First-principles data

HSE06 gives Sr-åkermanite (Sr2MgSi2O7) in P-421m a computed electronic band gap of 6.32 eV. When it is measured, the optical gap is 7.0 eV (roughly, between 10 K and room temperature, from the excitation spectra of Eu²⁺).
r2SCAN+rVV10 gives orthorhombic nickel iridium tantalum telluride NiIrTaTe2 in No. 62 a computed electronic band gap of 0.00 eV.
HSE06 predicts that hexagonal calcium platinum hydride CaPtH6 in No. 186 has a computed electronic band gap of 5.02 eV.
r2SCAN+U+rVV10 predicts that orthorhombic MnFe6In4AlO18 in No. 38 has a computed electronic band gap of 1.89 eV.